Calculated properties

| Compound | Symmetry | System | Theory | Remark | Result | expt. |
|---|---|---|---|---|---|---|
| ScGaGe | P6_3/mmc, No. 194 | - | PET-OMAD-S (machine-learned potential) | - | minimum optical phonon frequency ω_min at the Γ point (imaginary modes negative) 71.75 cm^-1 | - |
| Li3VO4 | Pmn2_1, No. 31 | under 12 GPa | TASK | doubtful | directionally averaged hole effective mass (harmonic mean) 1.933 mₑ | - |
| Mn2PI | R-3m, No. 166 | - | PET-OMat-S (machine-learned potential) | not the ground state | volume per atom 18.8 Å3/atom | - |
| In5AlPSb5 | Cm, No. 8 | uniaxial strain ∥ [100]: +1% | GGA-PBE | - | energy difference ΔE with respect to the unstrained lattice 0.455 meV per atom; uniaxial stress (tension positive) 0.440 GPa | - |
| Pb2TeS | P4/mmm, No. 123 | - | LDA+SOC | doubtful | N(E) within ~0.2 eV of E_F 0.424 states/eV per atom; Fermi velocity averaged over the Fermi surface 5.525 10⁵ m/s | - |
| Cr4GaAlC2 | P-6m2, No. 187 | - | MACE-MPA-0 (machine-learned potential) | - | volume per atom 11.1 Å3/atom | - |
| CaCNSb | R3m | at 1.5 GPa | GGA-PBE | - | volume per atom 22.8 Å3/atom | - |
| galena (PbS) | Fm-3m | - | PET-OMat-S (machine-learned potential) | without LO-TO splitting | maximum zone-center phonon frequency (no LO-TO splitting) 41 cm^-1 | highest zone-centre phonon = 65 cm⁻¹ (at 300 K) |
| V3Pb | P63/mmc | -0.5% biaxial strain in the (0001) plane | r2SCAN meta-GGA | - | relative change in the (0001) interplanar spacing 0.364 % | - |
| Cs2IBr | Fm-3m, No. 225 | -1.6% equibiaxial strain in (001) | GGA-PBE | without LO-TO splitting | maximum zone-center phonon frequency (no LO-TO splitting) 65 cm^-1 | - |
| Sn2GeSi | P-4m2, No. 115 | - | PET-OMat-S (machine-learned potential) | - | Hill shear modulus 30.99 GPa; VRH-averaged elastic modulus E 76.42 GPa; C11 94.60 GPa; C12 15.86 GPa; C13 33.09 GPa; C33 76.23 GPa | - |
| HfPtS4 | P2/m, No. 10 | - | rev-vdW-DF2 | - | shortest Pt nearest-neighbour distance 2.427 angstrom; longest center-to-vertex distance in the Pt coordination polyhedron 2.449 angstrom | - |